Calculated properties

SevenNet-l3i5 (machine-learned potential) predicts that TiNbMo₂ in P2/m, no. 10 has an E_f of -0.1 eV/atom. CHGNet 0.3.0 (machine-learned potential) gives CdHgSeTe in R3m, no. 160 (2 GPa) (remark: doubtful: it relaxed to a cell whose proportions differ from the given one's by over 8%) an average volume per atom of 31 Å³ per atom. PBE gives SiO₂ in Pna2₁, no. 33 an a-axis lattice constant of 5.133 Å, a b-axis lattice constant of 7.110 Å, a c-axis length of 5.083 Å, a ρ_calc of 2.152 g/cm^3, an average nearest-neighbor distance ⟨dNN⟩ of 1.626 Å and a distance from silicon to the closest atom in its first coordination shell of 1.626 Å. In the lab, SiO2 (amorphous, fused quartz glass) shows a density of 2.2 g/cm³ (293 K). r2SCAN+D3(BJ) gives RuO4 in C2/c (+1.6% uniaxial strain along [001], other dimensions held) (remark: doubtful) a direction-averaged hole mass mh (harmonic mean) of 4.556 m₀. PBEsol gives LaLuAl₂O₆ in P4/mmm, no. 123 (5 GPa) a theoretical smallest valence-to-conduction band gap at the same k-point of 3.626 eV. PBEsol predicts that KCuH₃ in I4/mcm, no. 140 (biaxially strained by +3% in the (001) plane) has an average volume per atom of 12 Å³ per atom. PBEsol gives In₂TeS in Fmmm, no. 69 (under biaxial strain of +1.6% in the (001) plane, other dimensions fixed) an energy difference ΔE with respect to the unstrained lattice of 2.353 meV per atom and an average in-plane normal stress (+ tensile, − compressive) of 1.098 GPa. PET-OMat-S (machine-learned potential) gives SnSi₇C₈ in P3m1, no. 156 an E_f of -0.1 eV/atom. PW91 gives Mg₂Pb in Fm3̄m, no. 225 (uniaxial [001] strain of +3%) a lowest zone-center optical phonon frequency (negative if imaginary) of 152.7 1/cm. LDA gives HfTa₃Si₄ in Pm, no. 6 a mean density of states in a window of roughly ±0.2 eV centred on EF of 0.463 states/eV per atom. r2SCAN predicts that TiRu₃Al₆ in Amm2, no. 38 has a mean density of states in a window of roughly ±0.2 eV centred on EF of 0.343 states/eV per atom. PBEsol predicts that CoAl in P6₃/mmc, no. 194 (FM state) has an average volume per atom of 12 Å³ per atom. revPBE gives a freestanding sheet of Bi₂TeI₂ a theoretical bandgap of 0.0 eV. SevenNet-l3i5 (machine-learned potential) gives MnRu2NiAl4 in Cmmm a polycrystalline shear modulus in the Voigt-Reuss-Hill approximation of 54.53 GPa and a VRH Young's modulus of 147.3 GPa. r2SCAN+rVV10 predicts that B₂O₃ in R3̄c, no. 167 (biaxially strained by +3% in the (0001) plane) has an electron effective mass m* of 0.62 m₀. PBE gives Hf5Se6Te4 in P3m1 (remark: doubtful: it includes the strain energy of another functional's geometry) an E_f of -1.2 eV/atom. PBE+D3(BJ) predicts that MoSeTe in P6₃mc, no. 186 has a ρ_calc of 7.685 g/cm^3, an average nearest-neighbor distance ⟨dNN⟩ of 2.596 Å, an a-axis lattice constant of 3.386 Å, a c-axis length of 13.17 Å and a ⟨dNN⟩ (Mo site, 6-fold coordination) of 2.625 Å. SevenNet-0 (machine-learned potential) gives NaLaRu2O6 in I-42m (+0.8% biaxial strain in the (001) plane) an average volume per atom of 12 Å³ per atom. PBE predicts that layered perovskite Sr₂RuO₄ has a mean density of states in a window of roughly ±0.2 eV centred on EF of 0.506 states/eV per atom, a DOS spin polarization near EF of 9.50 % and a largest local magnetic moment (spin contribution) of 0.146 Bohr magnetons. SevenNet-l3i5 (machine-learned potential) predicts that WP in P6̄m2, no. 187 has an average volume per atom of 14 Å³ per atom. Experimentally, WP (Pnma) has a volume of 14.39 Å³/atom (diffraction). r2SCAN gives AuAg₂Cu₂In₇ in P2, no. 3 (4 GPa) a theoretical bandgap of 0.0 eV. SevenNet-0 (machine-learned potential) predicts that RuPt₄ in I4/mmm, no. 139 (biaxially strained by -1.5% in the (001) plane) has an energy difference ΔE with respect to the unstrained lattice of 4.318 meV per atom and an average in-plane normal stress (+ tensile, − compressive) of -3.064 GPa. LDA predicts that InBN₂ in P3m1, no. 156 has a theoretical smallest valence-to-conduction band gap at the same k-point of 0.795 eV. PET-MAD-S 1.6 (machine-learned potential) predicts that TaSb₂VO₁₀ in Amm2, no. 38 (under biaxial strain of +2.25% in the (010) plane, other dimensions fixed) has an energy difference ΔE with respect to the unstrained lattice of 12.12 meV per atom and an average in-plane normal stress (+ tensile, − compressive) of 5.203 GPa.